Simulation summary

[PW91] wurtzite boron phosphide: calculated smallest direct gap = 2.772 eV; vs experiment: BP (F-43m): smallest direct gap = 4.25 eV (film, photo- and electroreflectance)